Simulation summary

## CaTiSiO5 (space group C2/c)
DFT (r2SCAN) results
net magnetic moment: 0.00 μB/atom

## tetragonal Cu3PS4 (space group I-42m, tetragonal)
DFT (r2SCAN) results
bulk modulus: 89 GPa

## 9R-BaMnO3 (space group R-3m, rhombohedral)
hybrid DFT (HSE06) results
calculated least direct gap: 3.62 eV

## triclinic CsSb2BSe5 (space group P-1, triclinic)
r²SCAN+rVV10 results
formation energy: -0.45 eV/atom

## La2NiPdO6 (space group P21/c)
DFT (r2SCAN) results
largest atomic moment: 1.48 μB
magnetisation: 0.00 T
lead of parallel spins over the best other order: -28.8 meV per magnetic atom

## orthorhombic CoO2 (space group Pnnm, orthorhombic), spin polarisation off
DFT (r2SCAN) results
volume: 8.4 Å³/atom
experiment: CoO2 (Cm): volume = 10.12 Å³/atom (diffraction)

## pyrite-type RhTe2
DFT (r2SCAN) results
density: 8.66 g/cm³
energy above competing phases: 37 meV/atom
cohesive energy: 3.76 eV/atom
states at Fermi level: 0.66 per eV per atom
experiment: density = 8.84 g/cm³ (pyrite, polycrystal)

## orthorhombic Hg2TeO3 (space group Pma2, orthorhombic)
r²SCAN+D4 results
formation energy: -0.69 eV/atom